{"formula": "hafnium titanium molybdenum silicide (Hf2TiMoSi4)", "sg": "Pmmm", "case": "at 12 GPa", "xc": "r²SCAN", "mean atomic volume [Å^3/atom]": 14.7}
{"formula": "Zn2InAl3O8", "sg": "R-3m", "xc": "GGA-PBEsol", "mean atomic volume [Å^3/atom]": 10.3}
{"formula": "ordered CuAl0.5Ga0.5O2", "sg": "P-3m1", "xc": "SevenNet-l3i5+D3(BJ) (machine-learned potential)", "mean atomic volume [Å^3/atom]": 10.5}
{"formula": "Al2NP", "sg": "R3m", "xc": "GGA-PBEsol", "mean atomic volume [Å^3/atom]": 15.0}
{"formula": "CoWP", "sg": "Pnma", "case": "at 6 GPa", "xc": "GGA-PBE", "mean atomic volume [Å^3/atom]": 12.0}
{"formula": "HfCrCN", "sg": "R3m", "case": "at 5 GPa", "xc": "CHGNet 0.3.0 (machine-learned potential)", "mean atomic volume [Å^3/atom]": 10.0}
{"formula": "CuAu-ordered In0.5Ga0.5Sb", "sg": "P-4m2", "xc": "PW91", "mean atomic volume [Å^3/atom]": 32.8}
{"formula": "iron cobalt oxide (FeCoO3)", "sg": "R-3", "xc": "GGA-PBE", "mean atomic volume [Å^3/atom]": 9.4}
{"formula": "rock-salt PbSe", "sg": "Fm-3m", "xc": "PET-OMat-S (machine-learned potential)", "mean atomic volume [Å^3/atom]": 30.0, "experiment": "volume 28.45 Å³/atom (120 K, diffraction)"}
{"formula": "Zr4In2CN", "sg": "P-3m1", "xc": "GGA-PBEsol", "mean atomic volume [Å^3/atom]": 17.5}
{"formula": "lithium calcium rhenium oxide (LiCa2ReO6)", "sg": "Fm-3m", "xc": "GGA-PBEsol", "mean atomic volume [Å^3/atom]": 11.1}
{"formula": "cubic BaZrO3", "sg": "Pm-3m", "case": "+1.2% uniaxial strain along [111]", "xc": "PET-MAD-S 1.6 (machine-learned potential)", "mean atomic volume [Å^3/atom]": 14.9, "experiment": "unstrained BaZrO3 (Pm-3m): volume 14.73 Å³/atom (diffraction)"}
{"formula": "tin beryllium telluride (SnBeTe2)", "sg": "R-3m", "case": "at 3 GPa", "xc": "GGA-PBEsol", "mean atomic volume [Å^3/atom]": 23.2}
{"formula": "potassium magnesium antimonide (KMgSb)", "sg": "P4/nmm", "xc": "rSCAN", "mean atomic volume [Å^3/atom]": 32.0, "experiment": "volume 31.65 Å³/atom (diffraction)"}
{"formula": "Hf2GeTiO8", "sg": "P-42m", "xc": "GGA-PBE", "mean atomic volume [Å^3/atom]": 10.5}
{"formula": "rock-salt YbSe", "sg": "Fm-3m", "xc": "PET-OMat-S+D3(BJ) (machine-learned potential)", "mean atomic volume [Å^3/atom]": 21.7, "experiment": "volume 22.67 Å³/atom (diffraction)"}
{"formula": "strontium tin zirconium oxide (Sr2SnZrO6)", "sg": "Pmm2", "case": "at 8 GPa", "xc": "rigid-ion Morse (force field)", "remark": "doubtful", "mean atomic volume [Å^3/atom]": 13.4}
{"formula": "GeSi3C3Sn", "sg": "P3m1", "xc": "GGA-PBEsol", "mean atomic volume [Å^3/atom]": 13.9}
{"formula": "ordered AlP0.5As0.5", "sg": "R3m", "case": "at 8 GPa", "xc": "GGA-PBEsol", "mean atomic volume [Å^3/atom]": 19.9}
{"formula": "barium lead titanium oxide (BaPbTi2O6)", "sg": "Pmm2", "case": "-1.5% biaxial strain in the (100) plane", "xc": "r²SCAN", "remark": "doubtful: it relaxed to a cell whose proportions differ from the given one's by over 8%", "mean atomic volume [Å^3/atom]": 12.7}
{"formula": "GeYInSe4", "sg": "I-4m2", "xc": "MACE-MPA-0 (machine-learned potential)", "mean atomic volume [Å^3/atom]": 25.9}
{"formula": "Ti-Mo-Co-Al compound TiMoCoAl5", "sg": "P4/mmm", "xc": "DFT-LDA", "mean atomic volume [Å^3/atom]": 14.0}
{"formula": "SnMo2Te6", "sg": "P-3m1", "xc": "rev-vdW-DF2", "mean atomic volume [Å^3/atom]": 27.1}
{"formula": "Mn-Co-Ni compound MnCoNi2", "sg": "Pmm2", "case": "-1.5% biaxial strain in the (001) plane", "xc": "GGA-PBEsol", "mean atomic volume [Å^3/atom]": 10.4}